DFT results

cubic Ti6IrCu intermetallic (space group No. 200)
functional: MACE-MPA-0 (machine-learned potential)
bulk modulus B: 154 GPa

In4AlPAs4 (space group I4mm)
functional: PET-OMAD-S (machine-learned potential)
bulk modulus B: 66 GPa

hexagonal zirconium molybdenum nitride ZrMoN2 (space group No. 187)
functional: PET-MAD-S 1.6 (machine-learned potential)
bulk modulus B: 246 GPa

TiO2 (space group P3221)
functional: MACE-MPA-0 (machine-learned potential)
bulk modulus B: 34 GPa
lab value: TiO2 (rutile, P42/mnm): bulk modulus 211 GPa

rock-salt zirconium(III) nitride (space group No. 225)
functional: PBE
bulk modulus B: 251 GPa
lab value: bulk modulus 248 GPa

trigonal In2BP2As (space group No. 156)
functional: PBEsol
bulk modulus B: 72 GPa

purple plague (gold dialuminide), on the lattice of AuGa2
functional: PET-OMat-S (machine-learned potential)
bulk modulus B: 75 GPa

cubic tritin tetranitride (space group No. 220)
functional: rev-vdW-DF2
bulk modulus B: 94 GPa
lab value: Sn3N4 (γ, spinel, Fd-3m): bulk modulus 149 GPa (equation of state)

tetragonal CrTeO6 (space group No. 99)
functional: PET-OMat-S (machine-learned potential)
bulk modulus B: 122 GPa

cubic Pt7Li intermetallic (space group No. 225)
functional: PBEsol
bulk modulus B: 254 GPa

rhombohedral magnesium cadmium zinc oxide Mg2CdZn2O5 (space group No. 160)
functional: MACE-MPA-0 (machine-learned potential)
bulk modulus B: 108 GPa

monoclinic Ta5ZrC3Si3 (space group No. 8)
functional: SevenNet-0 (machine-learned potential)
bulk modulus B: 195 GPa

tetragonal hafnium germanate (space group No. 119)
functional: WC
bulk modulus B: 176 GPa
lab value: HfGeO4 (I41/a): bulk modulus 242 GPa (high-pressure angle-dispersive powder X-ray diffraction)

monoclinic Ge3C (space group No. 8)
functional: PET-MAD-S 1.6 (machine-learned potential)
bulk modulus B: 102 GPa

trigonal Cd2AsI (space group No. 156)
functional: SevenNet-0 (machine-learned potential)
bulk modulus B: 17 GPa

orthorhombic strontium hafnium titanium oxide Sr2HfTiO6 (space group No. 38)
functional: SevenNet-0 (machine-learned potential)
bulk modulus B: 131 GPa

tetragonal Al2NAs (space group No. 115)
functional: PBE
bulk modulus B: 105 GPa

rhombohedral barium lead hydride BaPbH6 (space group No. 166)
functional: PBEsol
bulk modulus B: 34 GPa

CaCuSe2 (space group P4/mmm)
functional: WC
bulk modulus B: 59 GPa

cubic dimagnesium silicide (space group No. 225)
functional: PBEsol
bulk modulus B: 57 GPa
lab value: bulk modulus 57 GPa

Ga2Al2AsSb3 (space group Pm)
functional: MACE-MPA-0 (machine-learned potential)
bulk modulus B: 53 GPa

rhombohedral In7P5As2 (space group No. 160)
functional: MACE-MPA-0 (machine-learned potential)
bulk modulus B: 64 GPa

cubic KCdWNbO6 (space group No. 216)
functional: PET-OMat-S (machine-learned potential)
bulk modulus B: 171 GPa

tetragonal scandium indium aluminum nitride Sc2InAlN4 (space group No. 123)
functional: PET-OMAD-S (machine-learned potential)
bulk modulus B: 194 GPa